First-principles data

Q: What does r²SCAN+rVV10 give for FeAlO2F2 (I41md)?
A: The formation energy is -2.8 eV atom⁻¹.

Q: What does r²SCAN+D4 give for AcTeI (P21/c)?
A: The formation energy is -1.8 eV atom⁻¹.

Q: What does PBE0 give for tetragonal Ruddlesden-Popper Sr3Hf2O7 (I4/mmm)?
A: The formation energy is -3.3 eV atom⁻¹.

Task: estimate the HSEsol result for CsBiCl6 (F-43m).
Answer: formation energy -1.0 eV atom⁻¹

Q: What does PBE give for Na3Hg2 (P42/mnm)?
A: The formation energy is -0.2 eV atom⁻¹.
In the lab, it shows a formation enthalpy of -96 kJ/mol, or -0.2 eV/atom (298 K).

Q: What does r²SCAN give for LiPdPb (P63/mmc)?
A: The formation energy is -0.4 eV atom⁻¹.

Q: What does r²SCAN+U give for CoMn2F6 (P-1)?
A: The formation energy is -2.8 eV atom⁻¹.

Task: estimate the r²SCAN result for K3Mg2SbO6 (C2/m).
Answer: formation energy -2.1 eV atom⁻¹

Task: estimate the r²SCAN result for CsRu(PO4)2 (C2/m).
Answer: formation energy -2.0 eV atom⁻¹

Task: estimate the r²SCANh result for KLi3TiS4 (P-43m).
Answer: formation energy -1.6 eV atom⁻¹

Task: estimate the PBE result for BaCuVS4 (Ama2).
Answer: formation energy -1.2 eV atom⁻¹

Q: What does r²SCAN+U give for beta-LiFePO4?
A: The formation energy is -2.4 eV atom⁻¹.
Experiment gives LiFePO4 (Pnma) a formation enthalpy of -1616 kJ/mol (high-temperature drop calorimetry).